DFT results

Q: What does PBEsol give for Ga<sub>6</sub>PNSb<sub>4</sub> in C222?
A: The V/N is 23.5 Å³/atom.

Task: estimate the SevenNet-l3i5 (machine-learned potential) result for Mg<sub>2</sub>GaSi in Amm2 (-1.5% strain applied along the [100] axis).
Answer: V/N 19.5 Å³/atom

Task: estimate the rSCAN result for Ca2ScC3 in Immm.
Answer: V/N 16.8 Å³/atom

Task: estimate the SOGGA result for Al2In2PAs3 in C2/m (+2.4% biaxial strain in the (001) plane).
Answer: V/N 20.0 Å³/atom

Q: What does r²SCAN+SOC give for C49 HfSi2 in Cmcm?
A: The V/N is 16.2 Å³/atom.
As measured, it has a volume of 16.23 Å³/atom (diffraction).

Task: estimate the SevenNet-0+D3(BJ) (machine-learned potential) result for tetragonal lanthanum vanadate in I4<sub>1</sub>/amd.
Answer: V/N 15.3 Å³/atom
Experimentally, LaVO4 (P21/c) has a volume of 13.91 Å³/atom (diffraction).

Q: What does r2SCAN give for RuRhPtAl<sub>3</sub> in Amm2 ((001) plane strained biaxially by +1.5%)?
A: The V/N is 13.7 Å³/atom.

Q: What does r2SCAN give for trigonal barium disilicide in P-3m1?
A: The V/N is 25.6 Å³/atom.
When it is measured, the volume is 25.20 Å³/atom (diffraction).

Task: estimate the HSE06 result for NiRu3Co4 in C222 (remark: doubtful).
Answer: V/N 12.7 Å³/atom

Task: estimate the PBEsol result for KTlI<sub>2</sub> in R3m (+3% strain applied along the [11-20] axis).
Answer: V/N 42.6 Å³/atom

Task: estimate the HSE06 result for Ga<sub>2</sub>O<sub>3</sub> (gallium(III) oxide) in Pbcn (+1% strain applied along the [001] axis).
Answer: V/N 9.4 Å³/atom
In the lab, unstrained Ga2O3 (C2/m) shows a volume of 10.44 Å³/atom (273 K, diffraction).

Q: What does r²SCAN+rVV10 give for Ga<sub>6</sub>As<sub>5</sub>N in P31m?
A: The V/N is 20.2 Å³/atom.

Q: What does HSE06 give for LaSnN in P4/nmm?
A: The V/N is 25.9 Å³/atom.

Q: What does SOGGA11 give for SnGeC2 in Cmmm?
A: The V/N is 14.5 Å³/atom.

Q: What does MACE-MPA-0 (machine-learned potential) give for Rb2AcBiS4 in P2/m?
A: The V/N is 31.4 Å³/atom.

Q: What does r²SCAN+rVV10 give for MoP<sub>2</sub> (molybdenum diphosphide) in Cmc2<sub>1</sub> ((100) plane strained biaxially by +2%)?
A: The V/N is 15.1 Å³/atom.